Computed values

formula	symmetry	system	method	remark	result	lab value
L12 CrPd3	-	+1.6% biaxial strain in the (001) plane	r2SCAN+rVV10	-	N(E) within ~0.4 eV of EF 1.090 states/eV per atom; largest local magnetic moment (spin contribution) 3.548 Bohr magnetons; E(ε) − E(0) 3.415 meV atom⁻¹; ⟨σ∥⟩ (tension positive) 2.282 GPa	-
PdPt3Ge8	Pm-3m	-	PBEsol	-	N(E) within ~0.4 eV of EF 0.473 states/eV per atom	-
Hf3Sn2Se7Te3	P3m1	-	r2SCAN+rVV10	-	N(E) within ~0.4 eV of EF 0.159 states/eV per atom	-
RhNiAg2Al4	Imm2	-	HSE06	-	N(E) within ~0.4 eV of EF 0.243 states/eV per atom	-
Li2MgY3S6	C2/m	-	r²SCAN	-	N(E) within ~0.4 eV of EF 0.228 states/eV per atom	-
Zr2IrCo	R-3m	on the lattice of Ti2IrCo	OFR2	-	N(E) within ~0.4 eV of EF 0.613 states/eV per atom; largest local magnetic moment (spin contribution) 1.008 Bohr magnetons	-
Ag2MgGeSe2Te2	P1	-	r²SCAN	-	N(E) within ~0.4 eV of EF 0.349 states/eV per atom	-
Ta6W5Nb	Immm	-	r2SCAN+SOC	-	N(E) within ~0.4 eV of EF 0.862 states/eV per atom	-
Pt6AgAuZn4	I4/mmm	-	PBEsol	-	N(E) within ~0.4 eV of EF 0.319 states/eV per atom; GH 60.97 GPa; Hill Young's modulus EH 166.3 GPa; elastic stiffness constant C11 268.6 GPa; elastic stiffness constant C12 171.3 GPa; elastic stiffness constant C13 183.1 GPa	-
PdAgCuS4	Imma	at 1.5 GPa	WC	doubtful: the average over energy may be far from the value at the Fermi level itself, and can even change the other way	N(E) within ~0.4 eV of EF 0.490 states/eV per atom	-
Mn13Co2	C2/m	at 7.5 GPa	PBEsol	doubtful	N(E) within ~0.4 eV of EF 1.381 states/eV per atom; spin polarisation in the vicinity of the Fermi level 3.97 %; largest local magnetic moment (spin contribution) 0.979 Bohr magnetons	-
Y4BiTe3	Fmmm	-	r²SCAN	-	N(E) within ~0.4 eV of EF 0.508 states/eV per atom	-
Ba2MnNbO6	Fm-3m	spins alternating (001) planes	r2SCAN+rVV10	-	N(E) within ~0.4 eV of EF 0.072 states/eV per atom; largest local magnetic moment (spin contribution) 3.675 Bohr magnetons	-
HfWN2	P-6	+1.6% biaxial strain in the (10-10) plane	r²SCAN	-	N(E) within ~0.4 eV of EF 0.167 states/eV per atom; E(ε) − E(0) 10.58 meV atom⁻¹; ⟨σ∥⟩ (tension positive) 9.154 GPa	-
Fe3Se4	P63/m	-	r²SCAN	-	N(E) within ~0.4 eV of EF 0.766 states/eV per atom; spin polarisation in the vicinity of the Fermi level -29.57 %; largest local magnetic moment (spin contribution) 2.358 Bohr magnetons	Fe3Se4 (monoclinic Cr3S4 type, C2/m): ordered moment 2.27 μB (powder, for Fe, 4.2 K, neutron diffraction)
TiPtGe	P-43m	-	M11-L	-	N(E) within ~0.4 eV of EF 0.543 states/eV per atom	-